{"formula": "RbBa2YTe4", "sg": "Cmmm", "case": "neutral Te vacancy", "xc": "r2SCAN+rVV10", "change of the net moment by a vacancy [μB]": 1}
{"formula": "TiTaMo4", "sg": "P4/mmm", "xc": "r2SCAN", "bulk modulus [GPa]": 226}
{"formula": "Mg4ZnSe5", "sg": "R3m", "xc": "r2SCAN+rVV10", "density [g/cm³]": 3.66, "energy above competing phases [meV/atom]": 30, "cohesive energy [eV/atom]": 3.56}
{"formula": "La4IrO7", "sg": "C2/m", "xc": "r2SCAN", "bulk modulus [GPa]": 126}
{"formula": "Mg8GaTe6Se3", "sg": "P1", "xc": "HSEsol", "calculated band gap with spin-orbit coupling [eV]": 0.94, "density [g/cm³]": 3.86, "energy above competing phases [meV/atom]": 79}
{"formula": "Ca2Sc3HfO8", "sg": "Pmn21", "case": "Va_O⁰", "xc": "r2SCAN", "change of the net moment by a vacancy [μB]": 0.00}
{"formula": "Sr3Ta2O8", "sg": "Pc", "xc": "HSE06", "energy of formation [eV per atom]": -3.08}
{"formula": "CsAlWSi2N5", "sg": "P1", "xc": "r2SCAN+rVV10", "net moment [μB per atom]": 0.00}
{"formula": "Ba2LuH3O2", "sg": "Cccm", "xc": "an estimate of Ce³⁺'s light (PBEsol ΔSCF and a learned potential's force constants)", "estimated Stokes shift of Ce³⁺ [eV]": 0.29, "estimated width of each of Ce³⁺'s two emission bands at 300 K [meV]": 273}
{"formula": "Ge8Te7Se", "sg": "R3m", "xc": "HSE06", "calculated band gap with spin-orbit coupling [eV]": 0.53}
{"formula": "AlWO4", "sg": "P21/c", "xc": "r2SCAN+U", "bulk modulus [GPa]": 266}
{"formula": "Co47RuSi23B", "sg": "Pm", "xc": "r2SCAN", "volume [Å³ per atom]": 10.5}
{"formula": "Cu10Al11SiO23(OH)", "sg": "Pm", "xc": "r2SCAN+U+rVV10", "volume [Å³ per atom]": 9.7}
{"formula": "MnIr4", "sg": "I4/m", "xc": "r2SCAN", "surface energy of the lowest termination of the easiest face [J/m²]": 2.31, "work function of the lowest termination of the easiest face [eV]": 5.20, "share of Ir in the easiest face as seen from above [%]": 78}
{"formula": "BiCu15CdZn8Ge7S32", "sg": "P1", "xc": "r2SCANh", "volume [Å³ per atom]": 19.1}
{"formula": "LaAgOTe", "sg": "P4/nmm", "xc": "r2SCAN+rVV10", "density [g/cm³]": 7.38, "energy above competing phases [meV/atom]": -14, "cohesive energy [eV/atom]": 5.32}